B1 InAs, -1% biaxial strain in the (001) plane by HSE06 => volume 23 Å³/atom; vs experimental value: unstrained InAs (F-43m): volume 27.79 Å³/atom (diffraction)
CuAgHgSnSe₂Te₂ in C2, +1.6% biaxial strain in the (010) plane, other dimensions held by LDA => theoretical band gap 0.0 eV
HfSnGe₂O₈ in Cmmm by PET-OMAD-S (machine-learned potential) => volume 11 Å³/atom
Na₂Ag₂ThS₄ in C2/m by HSEsol => theoretical band gap 2.5 eV
LuAuO₂ in R3̄m by HSE06 (remark: doubtful: two programs disagree under PBEsol) => mean NN distance 2.080 Å, c-axis length 18.18 Å, ⟨dNN⟩ (Au site, 2-fold coordination) 2.025 Å
ordered Zr₀.₅Hf₀.₅C in R3m by r²SCAN => lowest q = 0 optical phonon frequency ν_opt (minus sign if imaginary) 60.09 1/cm
CoNiAl₂ in P4/mmm, on the lattice of CoNiZn2 by HSE06 => net magnetization 0.3 μB per atom
SnC in P42/mnm by PBEsol (remark: without LO-TO splitting) => maximum zone-center phonon frequency (no LO-TO splitting) 682 1/cm
SiO₂ in C222₁, +4.5% uniaxial strain along [001], other dimensions held by BKS (force field) => E_strained − E_unstrained 9.758 meV per atom, uniaxial stress (tension positive) 2.267 GPa
ZrSe₂ in I4̄2d by SCAN+rVV10 => volume 32 Å³/atom
ordered Sc₂P₀.₅As₀.₅Bi in P2/m, +5.4% shear strain between [010] and [001] by SevenNet-0 (machine-learned potential) (remark: without LO-TO splitting) => maximum zone-center phonon frequency (no LO-TO splitting) 297 1/cm
ZrPt₂SSe₅ in P3m1 by LDA+SOC => DOS near EF (about ±0.2 eV) 0.153 states/eV per atom